DFT results

1. V₂FeAgO₇ [#2]: r²SCAN+U volume 12.9 A^3/atom [experiment: volume = 12.93 Å³/atom (293 K, diffraction)]
2. In₃Np [#221]: DFT (r2SCAN) volume 24.9 A^3/atom
3. Pd₂NaTe₃ [#166]: DFT (r2SCAN) volume 28.0 A^3/atom
4. Pt₇ScGe₂ [#139]: DFT (r2SCAN) volume 16.2 A^3/atom
5. orthorhombic RuSrO₃: DFT (r2SCAN) volume 12.1 A^3/atom [experiment: volume = 12.08 Å³/atom (diffraction)]
6. SnCrTlS₄ [#6]: r²SCAN+rVV10 volume 24.2 A^3/atom
7. scheelite-type WBaO₄ [#88]: hybrid DFT (HSE06) volume 17.0 A^3/atom
8. SnHf₃O₈ [#1], non-spin-polarized: DFT (r2SCAN) volume 11.7 A^3/atom
9. InMg₁₆Sr₂ [#160]: DFT (r2SCAN) volume 25.4 A^3/atom
10. D019 Al₃Y: DFT (r2SCAN) volume 19.6 A^3/atom
11. PrSbTe [#129]: r²SCAN+rVV10 volume 30.2 A^3/atom
12. NaLuMgWO6 [P21], no spin: DFT (r2SCAN) volume 11.2 A^3/atom
13. GaCuTeS [#9]: hybrid DFT (HSE06) volume 22.9 A^3/atom
14. BaGdSb [I4/mmm]: DFT (r2SCAN) volume 36.7 A^3/atom
15. BiHgSb [#160]: r²SCAN+rVV10 volume 32.4 A^3/atom
16. Sb₂AsS₂ [#12]: DFT (r2SCAN) volume 25.5 A^3/atom [experiment: volume = 24.04 Å³/atom (diffraction)]
17. TiZr₃Ge₄O₁₂ [#6]: hybrid DFT (HSE06) volume 13.8 A^3/atom
18. In₅Hg₄Te [#166]: r²SCAN+rVV10 volume 26.9 A^3/atom
19. ZnH₂Se₂O₈ [#14]: r²SCAN+rVV10 volume 11.8 A^3/atom [experiment: volume = 12.20 Å³/atom (diffraction)]
20. Zn₅V₄ [#139]: DFT (r2SCAN) volume 13.8 A^3/atom [experiment: volume = 14.22 Å³/atom (diffraction)]
21. Ho4Zr3O12 [P-1]: r²SCAN+rVV10 volume 12.9 A^3/atom
22. YTh3 [C2/m]: r²SCAN+rVV10 volume 31.6 A^3/atom
23. SnPtTh [#216]: DFT (r2SCAN) volume 26.2 A^3/atom
24. CaW2O6 [Pnma]: r²SCANh volume 12.4 A^3/atom
25. W₆NdS₈ [#148]: r²SCAN+rVV10 volume 18.3 A^3/atom
26. BiHoO₃ [#161]: DFT (r2SCAN) volume 15.7 A^3/atom
27. L10 GaMn: DFT (r2SCAN) volume 14.1 A^3/atom
28. Mo₇Zr [#123]: DFT-PBEsol volume 15.8 A^3/atom
29. NiWB₂ [#38]: DFT (r2SCAN) volume 9.3 A^3/atom
30. Gd(CN2)Cl [P21/m]: DFT (r2SCAN) volume 14.6 A^3/atom
31. AlV₂B₆ [#191]: DFT (r2SCAN) volume 8.0 A^3/atom
32. TaB [Cmcm]: DFT (r2SCAN) volume 11.2 A^3/atom [experiment: volume = 11.21 Å³/atom (diffraction)]